Calculated properties

Q: What does HSE give for ordered YGa0.2Al0.8 in P4/mmm?
A: The density of states within about 0.2 eV of the Fermi level is 0.295 states/eV per atom.

Task: estimate the HSE result for Ta11W(010) in Cmmm (t_film = 6.9 Å).
Answer: density of states within about 0.2 eV of the Fermi level 0.994 states/eV per atom

Task: estimate the GGA-PBEsol result for WGe2(100) in Pnma (t_film = 12.7 Å).
Answer: density of states within about 0.2 eV of the Fermi level 0.497 states/eV per atom

Q: What does OFR2 give for CaCu2Ge(10-10) in P6_3/mmc (t_film = 10.7 Å) (remark: doubtful)?
A: The density of states within about 0.2 eV of the Fermi level is 0.472 states/eV per atom.

Q: What does HSE give for Fe4Pt4Ni in I4/mmm?
A: The density of states within about 0.2 eV of the Fermi level is 0.409 states/eV per atom, the spin polarisation near the Fermi level is -45.48 % and the largest spin moment on one atom is 3.432 μB.

Task: estimate the GGA-PBEsol result for FeB in Cmcm.
Answer: density of states within about 0.2 eV of the Fermi level 0.803 states/eV per atom, mean Fermi velocity 2.489 10⁵ m/s, spin polarisation near the Fermi level -55.85 % and largest spin moment on one atom 1.169 μB
In the lab, FeB (Pnma) shows an ordered moment of 1.1 μB (for Fe, 4 K, magnetisation).

Task: estimate the v2-sregTM result for Fr3As(0001) in P6_3/mmc (t_film = 22.7 Å).
Answer: density of states within about 0.2 eV of the Fermi level 0.753 states/eV per atom

Task: estimate the r2SCAN-L result for PtPd8Sn2(001) in Immm (t_film = 11.8 Å).
Answer: density of states within about 0.2 eV of the Fermi level 0.576 states/eV per atom

Task: estimate the r²SCAN result for IrNi2Sb6(11-20) in P-31m (t_film = 6.6 Å).
Answer: density of states within about 0.2 eV of the Fermi level 0.580 states/eV per atom

Task: estimate the SG4 result for InNiSb(110) in F-43m (t_film = 4.4 Å).
Answer: density of states within about 0.2 eV of the Fermi level 0.600 states/eV per atom

Task: estimate the GGA-PBEsol result for the (100) surface of SrRh2As2 in I4/mmm (4.0 Å film).
Answer: density of states within about 0.2 eV of the Fermi level 1.048 states/eV per atom

Q: What does HSE03 give for WPt5Zn4(101) in P4/mmm (t_film = 8.3 Å)?
A: The density of states within about 0.2 eV of the Fermi level is 0.335 states/eV per atom.

Task: estimate the HISS result for Au6Ag2In in C2/m (remark: doubtful).
Answer: density of states within about 0.2 eV of the Fermi level 0.191 states/eV per atom

Q: What does rMS-RPBEl give for RhCo2Ni in P4mm?
A: The density of states within about 0.2 eV of the Fermi level is 0.991 states/eV per atom, the mean Fermi velocity is 3.476 10⁵ m/s, the spin polarisation near the Fermi level is -52.49 % and the largest spin moment on one atom is 1.911 μB.

Task: estimate the r²SCAN result for YCo2Ge2(100) in P4/nmm (t_film = 6.0 Å).
Answer: density of states within about 0.2 eV of the Fermi level 0.616 states/eV per atom

Q: What does LDA give for the (010) surface of Zr2Ti3Si4 in P21/c (13.5 Å film)?
A: The density of states within about 0.2 eV of the Fermi level is 0.765 states/eV per atom.